Simulation summary

| compound | symmetry | system | theory | remark | result | measured |
|---|---|---|---|---|---|---|
| 1T-TiSe2 | P-3m1 | +1% biaxial strain in the (0001) plane | LDA | - | density of states within about 0.2 eV of the Fermi level 0.322 states/eV per atom; mean Fermi velocity 4.044 10⁵ m/s | - |
| Ag3AsSe3 | R3c | - | PBEsol | - | calculated band gap 0.4 eV | - |
| Re3Fe3Ni2 | Amm2 | - | MACE-MPA-0 (machine-learned potential) | - | shear modulus (Hill average) 90.33 GPa; Young's modulus (Hill average) 239.0 GPa | - |
| ordered Cs0.5Rb0.5CdF3 | Fm-3m | +2% uniaxial deformation along [111] | PBE | - | volume 19 Å³/atom | - |
| Ta4WC5 | R-3m | +1.5% biaxial strain in the (0001) plane | WC | - | density of states within about 0.2 eV of the Fermi level 0.360 states/eV per atom | - |
| Ga2O3 | R-3 | - | GFN1-xTB (tight binding) | - | volume 11 Å³/atom | Ga2O3 (C2/m): volume = 10.44 Å³/atom (273 K, diffraction) |
| HgMgTe3Zn | Cm | - | PBEsol | - | energy of formation -0.4 eV/atom | - |
| W2CuAl5 | P4/mmm | -0.8% uniaxial strain along [100] | PBE | - | volume 15 Å³/atom | - |
| F5Ge2O | C2/m | - | PBEsol | - | density 4.718 g/cm³; mean distance to the nearest neighbour 1.845 Å; lattice constant a 8.484 Å; lattice constant b 6.210 Å; lattice constant c 7.639 Å; β of the conventional cell 116.3 ° | - |
| CdGeI4 | Pm | -0.75% uniaxial deformation along [010] | PBE+D3(BJ) | - | longest distance from I to its first shell of neighbours 3.017 Å; mean transverse strain 0.213 % | - |
| La2Mn2O3Se2 | I4/mmm | AFM stacking of FM (101) layers | PBE | - | largest spin moment on one atom 4.143 μB; energy relative to the ferromagnetic start -259.0 meV per Mn atom | La2Mn2O3Se2 (I4/mmm): ordered moment = 4.147 μB (for Mn, 6 K, neutron powder diffraction) |
| ordered In0.75Ga0.25S | P3m1 | using the In3GaSe4 cell parameters | PBE+D3(BJ) | - | elastic constant C13 1.40 GPa; elastic constant C33 7.07 GPa; elastic constant C44 5.66 GPa; Poisson's ratio (Hill average) 0.143 | - |
| ordered In0.5Ga0.25Al0.25Sb | P3m1 | - | LDA | doubtful | density of states within about 0.2 eV of the Fermi level 0.029 states/eV per atom | - |
| SnGeSb2S5 | R3m | - | LDA | - | energy of formation -0.3 eV/atom | - |
| ordered GaP0.5Sb0.5 | P-4m2 | - | r²SCAN | - | volume 24 Å³/atom | - |
| HfTa | Cmmm | - | LAK | - | density of states within about 0.2 eV of the Fermi level 1.546 states/eV per atom; mean Fermi velocity 4.054 10⁵ m/s | - |